Simulation summary

## CaNi3Si2 (P6/mmm), (10-10) biaxial strain, ε = -1%
OFR2 results
DOS near E_F (about ±0.2 eV): 0.614 states/eV per atom

## AlGaN2 (P-3m1)
MN15 results
calculated VBM–CBM gap: 5.32 eV

## Co2Pt2Ni3Al7 (P4/mmm)
r²SCAN results
DOS near E_F (about ±0.4 eV): 0.431 states/eV per atom

## Rh2Zn3Pt3 (C222)
r²SCAN results
ρ_calc: 14.39 g/cm^3
average nearest-neighbor distance ⟨d_NN⟩: 2.666 Å
unit-cell edge length a: 5.506 Å
b-axis length: 7.617 Å
c-axis lattice parameter: 5.432 Å
⟨d_NN⟩ (Zn site, 12-fold coordination): 2.721 Å

## MnPt3Ni12 (P4/mmm)
HSE06 results
remark: doubtful: it includes the strain energy of another functional's geometry
ΔE_f: -0.20 eV/atom

## WMo2Si2C5 (P3m1)
MVS results
calculated VBM–CBM gap: 0.00 eV

## BaSrAu2S2F2 (P4mm)
TM results
calculated VBM–CBM gap: 0.55 eV

## Ni2GeO4 (Fd-3m), at 5 GPa
MACE-MPA-0 (machine-learned potential) results
cell volume per atom: 10.1 Å3/atom

## beta-Mg2Si
r²SCAN results
ΔE_f: -0.20 eV/atom
measured: formation enthalpy -67 kJ/mol, or -0.23 eV/atom

## C8H7BrS2 (P-1)
r2SCAN+D3(BJ) results
calculated VBM–CBM gap: 1.37 eV

## SnSiTe3 (P-31m), (0001) biaxial strain, ε = -0.75%
r2SCAN+rVV10 results
unit-cell edge length a: 7.061 Å
c-axis lattice parameter: 7.261 Å
ρ_calc: 5.610 g/cm^3
average nearest-neighbor distance ⟨d_NN⟩: 2.587 Å
minimum distance from Si to its nearest neighbors: 2.328 Å
longest Si–X distance (X = first-shell neighbor): 2.512 Å

## Sr2CdPBi (P4/mmm)
PET-MAD-S 1.6 (machine-learned potential) results
cell volume per atom: 33.4 Å3/atom

## MgS (P3m1)
GW (G₀W₀@r2SCAN) results
calculated smallest valence-to-conduction band gap at the same k-point: 5.313 eV

## trirutile Ta2VO6
r²SCAN results
remark: not the ground state
unit-cell edge length a: 4.779 Å
c-axis lattice parameter: 9.125 Å
ρ_calc: 8.108 g/cm^3
average nearest-neighbor distance ⟨d_NN⟩: 1.999 Å
minimum distance from O to its nearest neighbors: 1.980 Å
longest O–X distance (X = first-shell neighbor): 2.108 Å
measured: a = 4.758, c = 9.159 Å (trirutile)

## NaAlTe2 (P-3m1)
r²SCAN results
effective mass of electrons: 0.33 m_0

## marcasite FeS2 (Pnnm)
TPSS results
cell volume per atom: 13.6 Å3/atom
measured: volume 13.61 Å³/atom (diffraction)

## 8H-SiC (P63mc), +1.8% shear strain between [11-20] and [1-100]
GGA-PBEsol results
optical transition energy (median): 7.174 eV
energy relative to the unstrained structure: 1.973 meV per atom
stress in shear: 3.368 GPa

## MgZrCuRh (P-42m)
MACE-MPA-0 (machine-learned potential) results
Hill shear modulus: 35.00 GPa
Hill-averaged Young's modulus: 94.14 GPa
C11: 130.5 GPa
C12: 86.47 GPa
C13: 85.79 GPa
C33: 134.0 GPa

## Ca2CrP3 (P-1), (001) biaxial strain, ε = -3%
GGA-PBEsol results
cell volume per atom: 18.3 Å3/atom

## Hf5Se4 (I4/m)
r²SCAN results
ΔE_f: -1.06 eV/atom

## Sn3HfSSe7 (Cm)
HISS results
calculated VBM–CBM gap: 0.74 eV

## Cd3Mg3Se2Te4 (Cm)
GGA-PBEsol results
effective mass of electrons: 0.12 m_0

## Ca4Zn2N2BiSb (P4/mmm)
HSE06 results
remark: doubtful: it includes the strain energy of another functional's geometry
ΔE_f: -0.74 eV/atom

## PtMn (P4/mmm), +0.75% [100] uniaxial strain
PBEsol+DMFT results
calculated VBM–CBM gap: 0.00 eV
measured: unstrained PtMn (P4/mmm): band gap 0 eV (metallic, no gap)

## NaO2Cl (Cmcm)
LDA results
remark: without LO-TO splitting
maximum zone-center phonon frequency (no LO-TO splitting): 791 cm-1

## GeSb (R3m)
mBEEF results
DOS near E_F (about ±0.2 eV): 0.063 states/eV per atom

## In2BSbAs2 (Imm2), +1% [100] uniaxial strain
GGA-PBEsol results
cell volume per atom: 24.7 Å3/atom

## Cd5S3Te2 (Imm2), (010) biaxial strain, ε = +0.75%
PET-OMat-S (machine-learned potential) results
cell volume per atom: 30.1 Å3/atom

## InAlS2 (Ima2)
OFR2 results
calculated smallest valence-to-conduction band gap at the same k-point: 1.609 eV

## Xe (P6_3/mmc)
vdW-DF3-opt2 results
E − E_bcc: -9.32 meV per atom

## Hf2ZrMo3N6 (P-62m)
GGA-PBEsol results
ΔE_f: -1.12 eV/atom

## Ti2Pt2In (P4/mbm)
LAK results
reflectance R at λ = 589 nm: 55.80 %
extinction coefficient k at 589 nm: 3.380
real part of the complex refractive index at 193 nm: 1.198
extinction coefficient k at 193 nm: 2.470